DFT results

Crystal & Space group & Case & experimental value & Functional & Calculated energy gap [eV] \\
\hline
ZrV3B8 & P6/mmm & - & - & LDA+SOC & 0.0 \\
SrSnC & P4/nmm & on the lattice of SrSnN & - & r2SCAN & 0.0 \\
LuO2 & No. 2 & on the lattice of LaO2 & - & PBEsol & 0.0 \\
dipotassium oxide & No. 62 & - & - & HSE06 & 3.6 \\
Mg2RuSn & No. 194 & on the lattice of Mg2RuGa & - & HSE06 & 0.0 \\
LiScNiPb & No. 216 & - & - & DD-RSH-CAM & 0.3 \\
Pd4GeSi & P4mm & on the lattice of Ni4GeSi & - & HSE06 & 0.0 \\
wurtz-stannite Ag2CdSiS4 & - & +2.4% shear strain between [010] and [100] & unstrained Ag2CdSiS4 (Pmn21): band gap = 2.56 eV (powder, diffuse reflectance) & r2SCAN & 1.5 \\
TiTa3Si2 & No. 42 & +1.5% biaxial strain in the (001) plane & - & r2SCAN & 0.0 \\
Sc4NSe3 & No. 65 & - & - & r2SCAN+D3(BJ) & 0.0 \\
Ga4P3Sb & I-42m & - & - & HSE06 & 1.6 \\
MgAu4Sn & No. 216 & - & - & HSE06 & 0.0 \\
LiAlGe & F-43m & - & - & HSE12s & 0.4 \\
ScInW2O8 & P-3m1 & - & - & GW (G0W0 from r2SCAN) & 6.7 \\
K2NbSbO6 & No. 225 & - & - & HSE06 & 4.0 \\
Cu3AsTe4 & No. 121 & +1% uniaxial strain along [100] & - & HISS & 0.0 \\
ordered In0.8Ga0.2As0.6Sb0.4 & No. 160 & +1.5% biaxial strain in the (11-20) plane, other dimensions held & - & r2SCAN & 0.0 \\
stannite Ag2CdGeSe4 & I-42m & - & - & HSE06 & 0.9 \\
Ti3GeO8 & No. 12 & - & - & HSE06 & 3.0 \\
YMgB4 & No. 191 & 2 + 2 superlattice & - & r2SCAN & 0.0 \\
AlB2-type chromium diboride & - & +1.5% shear strain between [1-100] and [11-20] & unstrained CrB2 (P6/mmm): band gap = 0 eV (a metal, no gap) & PBEsol & 0.0 \\
As5P3 & No. 156 & +2% uniaxial strain along [11-20] & - & rev-vdW-DF2 & 0.0 \\
BaZn2AlSi & Fmm2 & - & - & PBEsol & 0.0 \\
CsFeF6 & No. 166 & on the lattice of CsOsF6 & - & B1WC & 3.5 \\
WVSe3Te & No. 156 & on the lattice of WMoSe3Te & - & r2SCAN+D3(BJ) & 0.0 \\
Ta2RhNiCu2Al2 & No. 115 & on the lattice of Hf2RhNiCu2Al2 & - & PBEsol & 0.0 \\
HfNbCSn & No. 187 & - & - & PBEsol & 0.0 \\
Cs2KCuF6 double perovskite & - & - & - & HSEsol & 4.2 \\
AgCu2Zn4 & No. 139 & - & - & PBEsol & 0.0 \\
ordered Sc0.5In0.25Al0.25N & No. 65 & - & - & LDA & 0.8 \\
Cu3Au-type ScIr3 & - & - & - & HSE06 & 0.0 \\
MnRhPtAl & No. 216 & - & - & PBEsol & 0.0 \\